DFT results

According to LAK, tetragonal Ba$_{2}$HfTaO$_{6}$ (space group P4/mmm) ((110) biaxial strain, ε$_{∥}$ = +2%, ε$_{⊥}$ = 0) has a D(E) averaged from about 0.2 eV below to about 0.2 eV above E$_{F}$ of 0.265 states/eV per atom.
At the PBEsol level, In3Al5N7P (space group P3m1) shows an average volume per atom of 13.1 A^3/atom.
According to MACE-MPA-0 (machine-learned potential), tetragonal K$_{3}$OsS$_{4}$ (space group I4/mmm) (remark: doubtful: it relaxed to a cell whose proportions differ from the given one's by over 8%; without LO-TO splitting) has a highest Γ-point phonon frequency of 388 cm⁻¹.
According to MACE-MPA-0 (machine-learned potential), CrIr3Rh2 (space group Amm2) has an isotropic shear modulus μ (Hill approximation) of 158.2 GPa, a polycrystalline Young's modulus (Hill) of 406.4 GPa, a VRH Poisson's ratio of 0.284, an isotropic aggregate V$_{P}$ of 5.611 km s⁻¹, a transverse acoustic velocity v$_{T}$ in polycrystalline form of 3.081 km s⁻¹ and an elastic Debye temperature θ$_{D}$ of 425.7 K.
At the r2SCAN level, orthorhombic HfO$_{2}$ (space group Pca2$_{1}$) shows a computed direct band gap of 5.165 eV. Experimentally, HfO2 (monoclinic, P21/c) has a smallest direct gap of 5.61 eV (powder, 300 K, diffuse reflectance).
According to HSEsol, orthorhombic K$_{2}$PdF$_{3}$I (space group Amm2) has a computed E$_{g}$ of 1.64 eV.
At the r2SCAN level, tetragonal Lu$_{2}$ScO$_{2}$ (space group I4/mmm) shows a ρ$_{calc}$ of 6.512 g/cm^3, a mean nearest-neighbor separation of 2.477 Å, a unit cell dimension a of 3.733 Å, a cell parameter along the c axis of 15.62 Å and an average nearest-neighbor distance at the 20-coordinate Sc site of 4.021 Å.
At the PBEsol level, tetragonal MoPd$_{5}$Si$_{4}$ (space group P4/mmm) shows a computed E$_{g}$ of 0.00 eV.